With derived from G0W0 from HSE06, we obtain for Na₃CoH₆ (space group Fm-3m) (start: HSE06) a G0W0 band-gap narrowing relative to HSE06 of -0.30 eV.

Calculations on Ba₂AuBi (space group Fm-3m) with r2SCAN+rVV10 yield a formation energy of -1.03 eV/atom.

With HSE06, we obtain for NaMnF4 (space group C2/c) a formation energy of -2.82 eV/atom.

With r2SCAN0, we obtain for Fr₂KYCl₆ (space group I4/m) a total magnetic moment per atom of 0.00 μB/atom.

Calculations on VW₄C₄N (space group P3m1) with r2SCAN yield a volume per atom of 10.1 Å³/atom.

Calculations on Cs2CuBeF6 (space group P-1) with r2SCAN yield a calculated direct gap Eg^dir of 1.28 eV.

Calculations on PtPoO₄ (space group P2₁/c) with r2SCAN+rVV10 yield a calculated energy gap of 1.32 eV.

Calculations on Ba₂CaBr₆ (space group Fm-3m) with PBE yield a mass density of 4.35 g/cm³, a decomposition energy (negative if stable) of 203 meV per atom and a cohesion energy of 3.55 eV/atom.

Measurements on AgFeO2 (R-3m) find an optical gap of 1.82 eV (3-layer polytype, powder, diffuse reflectance) and a density of 6.39 g/cm³ (delafossite, single crystal, Berman balance in toluene). Calculations on delafossite AgFeO₂ (space group R-3m) with HSE06 yield a calculated direct gap Eg^dir of 2.46 eV and a mass density of 6.51 g/cm³.

With r2SCAN+U+rVV10, we obtain for InVCl₃ (space group Imma) a formation energy of -1.32 eV/atom.

Calculations on Be₂I₃Br (space group P222₁) with r2SCAN+rVV10 yield a B0 of 17 GPa.

Calculations on IrInSn (space group Fddd) with r2SCAN yield a total magnetic moment per atom of 0.00 μB/atom.

With PBE, we obtain for Ir3Pd2Si3 (space group Pbam) a volume per atom of 14.1 Å³/atom.

Calculations on TaPdB (space group Cmcm) with r2SCAN yield a formation energy of -0.67 eV/atom.

With PBE, we obtain for TbHfF₇ (space group Imma) a mass density of 4.04 g/cm³ and a decomposition energy (negative if stable) of 101 meV per atom.

Calculations on Ba3Fe2O5Br2 (space group I213) with r2SCAN+U+rVV10 yield a calculated energy gap of 3.03 eV.